First-principles data

Task: estimate the hybrid DFT (HSE06) result for hexagonal LaMg₃N₃ [P6₃/m].
Answer: calculated bandgap energy 2.11 eV

Task: estimate the DFT (r2SCAN) result for orthorhombic NdTiNbO₆ [Pna2₁].
Answer: ε(0) 110.4
In the lab, NdTiNbO6 (aeschynite, Pnma) shows a static permittivity of 52 (ceramic, at microwave frequency).

Task: estimate the DFT (r2SCAN) result for monoclinic NaLiZnO₂ [C2/m].
Answer: CBM effective mass 0.41 m₀

Task: estimate the DFT (r2SCAN) result for tetragonal CsTlBr₂F₂ [P4/mmm].
Answer: ΔH_f -1.72 eV/atom

Q: What does r2SCAN+rVV10 give for cubic BaRh₂ [Fd3̄m]?
A: The ΔH_f is -0.16 eV/atom.

Q: What does r2SCAN+rVV10 give for orthorhombic LiGe₂N₃ [Cmc2₁]?
A: The V/N is 10.9 Å³ per atom.

Q: What does hybrid DFT (HSE06) give for rhombohedral RbRhTe₂ [R3̄m]?
A: The calculated E_g^dir is 1.28 eV.

Q: What does PBEsol, from the Fermi surface give for ZrB12 [Fm-3m]?
A: The mean plasma frequency is 6.57 eV.
As measured, it has a plasma energy of 5.5 eV (at 25 K, by infrared reflectivity and ellipsometry, on a single crystal).

Task: estimate the hybrid DFT (HSE06) result for rhombohedral CuScO₂ [R3̄m].
Answer: calculated E_g^dir 3.62 eV, calculated density 5.32 g/cc and decomposition energy (negative if stable) 264 meV/atom
As measured, it has an optical gap of 3.88 eV (3-layer polytype, powder, UV-vis absorption spectra).

Q: What does DFT (r2SCAN) give for orthorhombic Ca₃PbN [Pnma]?
A: The magnetic moment per atom is 0.00 μB/atom.

Task: estimate the DFT (PBEsol) result for BaZnSn [P63/mmc].
Answer: electrical resistivity at 300 K 68.2 μΩ cm

Task: estimate the hybrid DFT (HSE06) result for pyrochlore Sc₂Si₂O₇ [Fd3̄m].
Answer: calculated bandgap energy 5.67 eV

Q: What does perturbation theory (r2SCAN) give for CuSiPS [Pca21] (temperature: 300, bands: hse06, carriers: holes, doping: 19)?
A: The ε_∞ used in AMSET is 9.8.

Task: estimate the DFT (r2SCAN) result for CsMn2P2 [I4/mmm].
Answer: magnetic moment per atom 0.00 μB/atom

Q: What does DFT (r2SCAN) give for cubic Lu₄C₃ [I4̄3d]?
A: The calculated density is 11.16 g/cc, the decomposition energy (negative if stable) is -8 meV/atom and the cohesive energy is 6.24 eV/atom.

Task: estimate the r2SCAN, for the best-conducting or the mean polarisation result for cubic MgMoPt [F4̄3m].
Answer: lowest plasmon excitation energy (polarization-averaged or polarized along the best-conducting direction) 7.79 eV

Task: estimate the DD-r2SCANH with spin-orbit coupling result for rhombohedral RaBaNH [R3̄m].
Answer: calculated bandgap energy 2.13 eV

Task: estimate the RPBE result for Hf2Si [I4/mcm] (compare: elements).
Answer: RPBE equilibrium volume 19.15 Å³ per atom and RPBE enthalpy of formation ΔH_f at 0 K -0.717 eV/atom
Measurements on Hf2Si (I4/mcm) find a formation enthalpy of -190 kJ/mol (298 K).

Q: What does DFT (PBEsol) give for C15 ZrZn₂?
A: The V/N is 16.1 Å³ per atom.
In experiments on ZrZn2 (Fd-3m), the volume is 16.86 Å³/atom (diffraction).

Q: What does hybrid DFT (HSE06) give for cubic BaTiO₃ [Pm3̄m]?
A: The magnetic moment per atom is 0.00 μB/atom.

Q: What does DFT (r2SCAN) give for orthorhombic MoTc₃Al₂B₄ [Cmcm]?
A: The ΔH_f is -0.53 eV/atom.

Q: What does DFT (r2SCAN) give for rock-salt BaTe [Fm3̄m]?
A: The CBM effective mass is 0.39 m₀.

Q: What does DD-r2SCANH with spin-orbit coupling give for Ag2HgI4 [I-4]?
A: The lowest direct band-to-band transition energy minus band gap in DD-r2SCANH is 0.00 eV.

Task: estimate the DFT (r2SCAN) result for tetragonal LuZn₁₂ [I4/mmm].
Answer: calculated density 8.24 g/cc, decomposition energy (negative if stable) 1 meV/atom, cohesive energy 1.87 eV/atom and total DOS at the Fermi energy 0.18 per eV per atom

Task: estimate the DFT (r2SCAN) result for monoclinic FeSeS [P2₁/c].
Answer: ΔH_f -0.39 eV/atom

Task: estimate the phonons alone in PBEsol, at 300 K result for tetragonal BaNi₂P₂ [I4/mmm].
Answer: 300 K mean free path of conduction electrons 3.8 nm

Task: estimate the r2SCAN+D3 result for rhombohedral SrPtCl₆ [R3̄m].
Answer: ΔH_f -1.47 eV/atom

Task: estimate the r2SCAN+rVV10 result for AgCrS2 [R3m].
Answer: magnetic moment per atom 0.00 μB/atom

Q: What does hybrid DFT (HSE06) give for LiLaSe2 [I41/amd]?
A: The calculated E_g^dir is 2.65 eV.

Task: estimate the DFT (r2SCAN) result for tetragonal LuNi₂Si₂ [I4/mmm].
Answer: ΔH_f -0.84 eV/atom

Task: estimate the DFT (r2SCAN) result for tetragonal Zn₄P₂Se [I4̄m2].
Answer: CBM effective mass 0.17 m₀

Q: What does DFT (r2SCAN) give for orthorhombic Y₂Ni₂Sn [Immm]?
A: The V/N is 19.8 Å³ per atom.